First-principles data

Crystal, Symmetry, System, expt., Functional, Remark, Result
SiGe, P-6m2, -0.5% biaxial strain in the (10-10) plane, "Si0.5Ge0.5 (diamond-type random alloy, Fd-3m): highest zone-centre phonon = 490 cm⁻¹ (film, 300 K, Raman scattering)", Tersoff (force field), without LO-TO splitting, highest zone-center phonon frequency 509 cm-1
ZnSn5O6, -, atomically thin sheet, -, PBEsol, doubtful, ionization energy 5.18 eV
B2 GdCd, -, -, -, LAK, -, density of states within about 0.2 eV of the Fermi level 0.580 states/eV per atom; mean Fermi velocity 4.961 10⁵ m/s; spin polarisation near the Fermi level -4.17 %; largest spin moment on one atom 6.998 μB
zinc-blende CuBr, -, "ε_biax = +3% in the (001) plane, all other strains zero", -, GFN1-xTB (tight binding), -, "energy relative to the unstrained cell 13.69 meV/atom; mean in-plane stress, positive in tension 2.797 GPa"
trigonal ZnSiN2, "P3m1, #156", +0.8% [1-100] uniaxial strain, -, PET-OMAD-S (machine-learned potential), without LO-TO splitting, highest zone-center phonon frequency 1004 cm-1
BaHI, P4/nmm, -, -, LDA (VWN), -, calculated smallest direct gap 2.242 eV
Ni3TlTe3, P63/m, -, -, SevenNet-l3i5 (machine-learned potential), without LO-TO splitting, highest zone-center phonon frequency 213 cm-1
monoclinic GeSSe, "Pc, #7", -, -, HSE06+D3(BJ), doubtful: it includes the strain energy of another functional's geometry, energy relative to the I212121 order 0.561 meV/atom
Si2CGe, I-42d, -0.75% biaxial strain in the (100) plane, -, PBEsol, -, lowest optical phonon at the zone centre (negative if imaginary) 142.7 cm⁻¹
monoclinic Ga5AlN6, "Cm, #8", -, -, PBE, -, mean electron effective mass 0.18 m_e
wurtzite MgO, P63mc, -2% biaxial strain in the (10-10) plane, "unstrained MgO (magnesia, Fm-3m): band gap = 7.8 eV", HSE06@PBE, -, calculated band gap 5.02 eV
rhombohedral Mo4Re2Fe7, "R-3m, #166", -, -, PBE, -, formation energy -0.03 eV/atom
triclinic ordered Sn0.5Ge0.5Se0.25S0.5Te0.25, "P1, #1", -, -, HSE06, -, calculated band gap 0.70 eV
trigonal Sb2AlP3, "P-3m1, #164", -, -, r²SCAN, -, density of states within about 0.2 eV of the Fermi level 0.316 states/eV per atom
ScTaO4, P-4m2, -, -, LAK, doubtful, mean electron effective mass 0.73 m_e
monoclinic ordered InGa0.5Al0.5O3, "Cm, #8", -3% [010] uniaxial strain, -, PBEsol, -, longest distance from In to its first shell of neighbours 2.299 Å; mean transverse strain 0.792 %
tetragonal CoNiIn2, "P4/mmm, #123", -, -, r²SCAN, -, formation energy 0.02 eV/atom
CdTe, -, -, band gap = 1.5 eV (zinc blende), r²SCAN, -, calculated smallest direct gap 1.064 eV
rhombohedral GdScTe2, "R-3m, #166", -, -, PBEsol, -, calculated band gap 0.00 eV
monoclinic Sn5Ge7, "Cm, #8", -, -, MACE-MPA-0 (machine-learned potential), -, lowest optical phonon at the zone centre (negative if imaginary) 36.58 cm⁻¹
trigonal Ti2CuAl, "P3m1, #156", -, -, PBE, -, "density of states within about 0.2 eV of the Fermi level 0.600 states/eV per atom; mean Fermi velocity 2.578 10⁵ m/s; Drude plasma energy (mean over directions) 2.755 eV; Drude plasma energy (in the basal plane) 3.215 eV; Drude plasma energy (along c) 1.446 eV; resistivity times mean free path, ρλ (mean over directions) 19.16 10⁻¹⁶ Ω m²"
Ca2GeO4, P21/c, -, -, HSE03, -, calculated smallest direct gap 5.537 eV
trigonal Mo3ReS4Se4, "P3m1, #156", (0001)-plane biaxial strain: -0.75%, -, r2SCAN+rVV10, -, net magnetic moment 0.07 μB/atom
Cu3Au-type HfRh3, -, -, "band gap = 0 eV (Cu3Au type, a metal, no gap)", RPBE, -, calculated band gap 0.00 eV
Sc4AlGaN6, C2/m, "+2.4% biaxial strain in the (001) plane, other dimensions held", -, PBEsol, -, mean distance to the nearest neighbour 2.167 Å; shortest distance from N to its first shell of neighbours 2.145 Å; longest distance from N to its first shell of neighbours 2.356 Å
Sn2GeSiO8, Cmmm, +3% biaxial strain in the (001) plane, -, rigid-ion Morse (force field), -, "energy relative to the unstrained cell 25.78 meV/atom; mean in-plane stress, positive in tension 12.58 GPa"
MnFeNi6, P4/mmm, +1% biaxial strain in the (100) plane, -, PBE, -, net magnetic moment 1.26 μB/atom
stage-1 RbC8, -, external pressure of 16 GPa, -, SevenNet-0 (machine-learned potential), -, volume 11.1 Å³/atom
GaS, -, "sheet, on the lattice of GaSe", -, PBEsol, -, electron affinity 4.54 eV
orthorhombic Ba2SrZr3O9, "Pmm2, #25", -, -, MACE-MPA-0 (machine-learned potential), -, bulk modulus 145 GPa
α-Sn, "Fd-3m, #227", -, band gap = 0 eV (at an unstated temperature), PBE0, -, calculated band gap 0.00 eV
cubic Ca3ZnS4, "Pm-3m, #221", -, -, SevenNet-0 (machine-learned potential), -, shear modulus (Hill average) 31.84 GPa; Young's modulus (Hill average) 81.98 GPa; elastic constant C11 115.9 GPa; elastic constant C12 38.46 GPa; elastic constant C44 27.92 GPa; Poisson's ratio (Hill average) 0.287